Simulation summary

CoGaAl (F-43m) was studied in PBE, where its lowest optical phonon at the zone centre (negative if imaginary) equals 203.8 cm⁻¹.

Within LDA, IrPtNi6Si8 (No. 6) (remark: doubtful: it includes the strain energy of another functional's geometry) is found to have a formation energy of -0.62 eV per atom.

Experiment gives La2Al2O6 (R-3c) a formation enthalpy of -3588 kJ/mol (298 K). Within SCAN, LaAlO3 (No. 156) (remark: doubtful: it includes the strain energy of another functional's geometry) is found to have a formation energy of -2.98 eV per atom.

Be2LaN2Cl (No. 187) was studied in MS2, where its theoretical band gap equals 1.63 eV.

A 2D slab of TiZr2S6 (uniaxial strain ε_yy = +2.4%, y in-plane and ⊥ shortest lattice vector) was studied in HSE03, where its theoretical band gap equals 1.25 eV.

Within r²SCAN, InGaSb2 (No. 31) is found to have a volume of 31.9 Å³ per atom.

Fe2CoPdNi4 (No. 47) (-0.75% uniaxial strain parallel to [010]) was studied in EAM (force field), where its volume equals 11.7 Å³ per atom.

As measured, Ti (Im-3m) has a volume of 17.68 Å³/atom (298 K, diffraction). Ti (Im-3m) was studied in EAM (force field), where its volume equals 17.8 Å³ per atom.

Within PBE+U, Rb3Mn2NiF9 (No. 194) is found to have a lattice constant a of 6.072 Å and a lattice constant c of 14.91 Å.

A 2D slab of VNbSe4 was studied in LDA, where its density of states within about 0.2 eV of the Fermi level equals 0.948 states/eV per atom, its spin polarisation near the Fermi level equals -2.75 % and its largest spin moment on one atom equals 0.187 μB.

When GaN (P63mc) is measured, the highest zone-centre phonon is 692 cm⁻¹ (300 K, inelastic x-ray scattering). Within PBEsol, wurtzite GaN (P63mc) (remark: without LO-TO splitting) is found to have a highest zone-center phonon of 678 cm⁻¹.

KNaZn2F6 (Fm-3m) was studied in PBE, where its theoretical band gap equals 3.45 eV.